Computed values

Al₂C₂Ta (C2/m), Immm atomic arrangement by PBEsol -> cell volume per atom 11.8 Å³/atom
Nb2CSe2 (R-3m), started as R-3m by r2SCAN+D3(BJ) -> cell volume per atom 17.3 Å³/atom
CoF₃K (P4/mmm) by SevenNet-l3i5 (machine-learned potential) -> cell volume per atom 13.7 Å³/atom [experiment: CoF3K (Pm-3m): volume = 13.49 Å³/atom (diffraction)]
Cu₆O₈Si (Fm-3m), at p = 6 GPa by rMS-RPBEl -> cell volume per atom 11.8 Å³/atom